{"compound": "C2N3Ta4W", "space_group": "P3m1", "system": "C_i^{×}, 40-atom simulation cell", "method": "hybrid DFT (HSE06)", "remark": "doubtful: the average over energy may be far from the value at the Fermi level itself, and can even change the other way", "density of states within about 0.4 eV of the Fermi level [states/eV per atom]": 0.201}
{"compound": "brannerite-type O6V2Zn", "experiment": "O6V2Zn (C2): volume 11.07 Å³/atom (diffraction)", "method": "DFT (PBEsol)", "volume [Å³ per atom]": 10.9}
{"compound": "BeCdS4Zn2", "space_group": "Cm", "system": "V_Be^{×} (site 2 of 2), 32-atom supercell, elemental reference states", "method": "r2SCAN+D3(BJ)-ATM", "remark": "doubtful: it includes the strain energy of another functional's geometry", "defect formation energy [eV]": 4.25}
{"compound": "AuNbRu", "space_group": "Cmcm", "method": "r2SCAN+D3(BJ)-ATM", "density of states within about 0.4 eV of the Fermi level [states/eV per atom]": 0.499}